AuKTe₅ (Ibam, No. 72) by MACE-MPA-0+D3(BJ) (machine-learned potential) (remark: doubtful: it relaxed to a cell whose proportions differ from the given one's by over 8%) -> cell volume per atom 31.9 Å³ per atom
C₂TaZr (P4/mmm, No. 123), +0.8% biaxial strain in the (001) plane by PET-MAD-S 1.6 (machine-learned potential) -> cell volume per atom 12.2 Å³ per atom
chalcopyrite CuGaSe₂ (I4̄2d, No. 122), +1% uniaxial strain along [110] by MACE-MPA-0 (machine-learned potential) -> cell volume per atom 22.8 Å³ per atom; vs measured: unstrained CuGaSe2 (I-42d): volume = 21.76 Å³/atom (293 K, diffraction)
AgCo (P6₃/mmc, No. 194) by EAM (force field) -> cell volume per atom 14.3 Å³ per atom
GeMnPt (P6₃/mmc, No. 194), no spin by PBE -> cell volume per atom 14.0 Å³ per atom
InGaAl2O6 (R3) by PBE -> cell volume per atom 10.1 Å³ per atom
BaO₆SrTiZr (Pmmm, No. 47) by r2SCAN -> cell volume per atom 13.4 Å³ per atom
CGeSiSn (P3m1, No. 156) by MACE-MPA-0 (machine-learned potential) -> cell volume per atom 18.7 Å³ per atom
GeO₂ (I4₁/amd, No. 141) by LDA -> cell volume per atom 10.2 Å³ per atom; vs measured: GeO2 (P42/mnm): volume = 9.26 Å³/atom (diffraction)
beta-Ga2O3 (C2/m), +1% uniaxial strain along [010] by SevenNet-0+D3(BJ) (machine-learned potential) -> cell volume per atom 10.8 Å³ per atom; vs measured: unstrained Ga2O3 (C2/m): volume = 10.44 Å³/atom (273 K, diffraction)
MgCdScGa3O8 (R3m) by PBEsol -> cell volume per atom 11.4 Å³ per atom
MnS (R3̄m, No. 166) by SevenNet-0 (machine-learned potential) -> cell volume per atom 16.8 Å³ per atom; vs measured: MnS (F-43m): volume = 21.95 Å³/atom (diffraction)
graphite (C) (P63/mmc), +1% biaxial strain in the (0001) plane by GFN1-xTB (tight binding) -> cell volume per atom 8.7 Å³ per atom; vs measured: unstrained C (P63/mmc): volume = 8.82 Å³/atom (diffraction)
Ge₂PdPt (P4mm, No. 99), started as Pmm2 by PBEsol -> cell volume per atom 15.6 Å³ per atom
L10 FeNi, -2% biaxial strain in the (001) plane by EAM (force field) -> cell volume per atom 10.2 Å³ per atom; vs measured: unstrained FeNi (P4/mmm): volume = 11.49 Å³/atom (diffraction)
AlGaInP₃ (Cm, No. 8), +1.5% biaxial strain in the (100) plane by GFN1-xTB (tight binding) -> cell volume per atom 23.5 Å³ per atom
Ru₃Ta (Pm3̄m, No. 221) by PBE -> cell volume per atom 14.8 Å³ per atom
CdCl₂ (P6₃mc, No. 186) by PBE+D3(BJ) -> cell volume per atom 25.0 Å³ per atom; vs measured: CdCl2 (R-3m): volume = 24.94 Å³/atom (diffraction)
4H-Au by PET-OMat-S (machine-learned potential) -> cell volume per atom 18.0 Å³ per atom; vs measured: Au (Fm-3m): volume = 16.88 Å³/atom (293 K, diffraction)
As₂Hf₃S₃ (P6̄2m, No. 189) by PET-OMAD-S (machine-learned potential) -> cell volume per atom 19.8 Å³ per atom
MgMnO₂ (P3m1, No. 156) by PET-OMat-S (machine-learned potential) (remark: not the ground state) -> cell volume per atom 13.3 Å³ per atom
Bi₂Ni₃Sn₂ (C2/m, No. 12) by r2SCAN -> cell volume per atom 19.3 Å³ per atom
hexagonal BN by optB88-vdW -> cell volume per atom 9.1 Å³ per atom; vs measured: volume = 9.04 Å³/atom (diffraction)
CdZnSeTe (R3m), +0.8% biaxial strain in the (0001) plane by PET-MAD-S 1.6 (machine-learned potential) -> cell volume per atom 29.0 Å³ per atom